Benchmark for fluorite-type PtSn2 (Fm-3m)

### Lattice constant a
| source | value | notes |
|---|---|---|
| PBEsol | 6.457 Å | calculated |
| PBE | 6.551 Å | calculated |
| r2SCAN | 6.484 Å | calculated |
| measured | 6.43 Å | fluorite type (C1), 298 K |
| measured | 6.425 Å | fluorite type |
| measured | 6.42 Å | cF12 |

### Volume
| source | value | notes |
|---|---|---|
| CHGNet 0.3.0 (machine-learned potential) | 23.07 Å³/atom | calculated |
| MS-B86bl | 22.53 Å³/atom | calculated |
| BEEF-vdW | 23.96 Å³/atom | calculated |
| HSE06 | 22.55 Å³/atom | calculated |
| PBEsol | 22.44 Å³/atom | calculated |
| r2SCAN+SOC | 22.62 Å³/atom | calculated |
| SCAN | 21.96 Å³/atom | calculated |
| LDA | 21.93 Å³/atom | calculated |
| r2SCAN-L | 23.27 Å³/atom | calculated |
| PBE | 23.43 Å³/atom | calculated |
| PET-OMat-S (machine-learned potential) | 23.39 Å³/atom | calculated |
| HISS+SOC | 22.03 Å³/atom | calculated |
| vdW-DF | 25.31 Å³/atom | calculated |
| r2SCAN | 22.72 Å³/atom | calculated |
| measured | 22.19 Å³/atom | diffraction |
| measured | 22.25 Å³/atom | diffraction |